Cu₆GaPb [Pmm2, No. 25]; r2SCAN+D3(BJ) (remark: doubtful: it includes the strain energy of another functional's geometry); heat of formation 0.06 eV/atom
Sc₂Ge₂Se₅ [P-3m1, No. 164]; rev-vdW-DF2; heat of formation -1.03 eV/atom
Cd2Bi [P63/mmc]; PBEsol; average DOS within approximately ±0.2 eV of the Fermi level 0.467 states/eV per atom
rhombohedral BaTiO₃, -1.6% biaxial strain in the (0001) plane; rigid-ion Morse (force field) (remark: doubtful); strain energy 8.130 meV/atom; average in-plane normal stress (+ tensile, − compressive) -6.525 GPa
KBiF₆ [P4₂/mcm, No. 132]; PET-OMat-S (machine-learned potential); V/N 19.1 Å^3/atom [observed: KBiF6 (P-4c2): volume 17.33 Å³/atom (diffraction)]
SrPbSn2O6 [P4/mmm]; PBE; average electron effective mass 0.21 m_e
V4Ni4Si7 [I4/mmm]; PBE; V/N 12.3 Å^3/atom
Mg₂SnTe₃ [Immm, No. 71]; PBEsol; Hill-averaged shear modulus GH 27.02 GPa; aggregate Young's modulus Y (VRH) 68.40 GPa; ν_VRH 0.266; vL (polycrystal) 3.930 km s⁻¹; transverse acoustic velocity vT in polycrystalline form 2.220 km s⁻¹; θD^el 242.8 K